First-principles data

compound & space group & experiment & functional & volume [Å³/atom] \\
\hline
KTl$_2$YCl$_6$ & P2$_1$/c & - & r2SCAN+rVV10 & 30.3 \\
Rh2PdPt & P4mm & - & r2SCAN meta-GGA & 14.4 \\
YAuAl$_4$ & Cmcm & - & r2SCAN meta-GGA & 18.7 \\
AcAu2Br8 & I422 & - & r2SCAN+rVV10 & 31.5 \\
Ca$_6$NiN$_5$ & P6$_3$/mcm & - & r2SCAN meta-GGA & 16.8 \\
Cs$_2$Cu$_2$TiS$_4$ & P4$_2$/mcm & - & r2SCAN+rVV10 & 24.1 \\
CaSiF6 & R-3 & - & r2SCAN meta-GGA & 13.5 \\
LaMgCoAl$_2$ & P4/mmm & - & r2SCAN meta-GGA & 20.1 \\
BaAc2BeS5 & I4/mcm & - & r2SCAN meta-GGA & 24.6 \\
Pd$_9$AgZn$_2$ & P4/mmm & - & r2SCAN meta-GGA & 14.8 \\
K$_4$LiNp$_3$O$_{12}$ & I4/mmm & - & r2SCAN+U & 15.4 \\
Sr$_2$Zn$_2$Al & Immm & - & r2SCAN meta-GGA & 26.5 \\
Np$_{3}$K$_{4}$RbO$_{12}$ & Im$\bar{3}$m & - & r2SCAN meta-GGA & 16.9 \\
Ho$_7$PtI$_{12}$ & R$\bar{3}$ & - & r2SCAN+rVV10 & 35.7 \\
Cu$_2$MnGaSe$_4$ & I$\bar{4}$ & - & r2SCAN meta-GGA & 22.1 \\
MgIn$_4$ & C2 & - & r2SCAN meta-GGA & 25.9 \\
Ag$_2$Sn$_3$I$_8$ & C2/m & - & r2SCAN+rVV10 & 38.6 \\
K2Se & Pnma & K2Se (Fm-3m): volume = 37.69 Å³/atom (diffraction) & r2SCAN+rVV10 & 33.2 \\
MnPd$_5$Cu$_6$ & Immm & - & r2SCAN meta-GGA & 13.3 \\
ordered Hf$_{0.2}$Ti$_{0.8}$Fe & P4/mmm & - & r2SCAN meta-GGA & 13.2 \\
RbTbSnBr$_6$ & P312 & - & r2SCAN+rVV10 & 38.1 \\
Zr$_5$In & P$\bar{6}$2m & - & r2SCAN meta-GGA & 23.0 \\
NaLiMgSi & F-43m & - & r2SCAN meta-GGA & 18.1 \\
Ba$_2$NiPo$_3$O$_{12}$ & R$\bar{3}$m & - & r2SCAN meta-GGA & 16.0 \\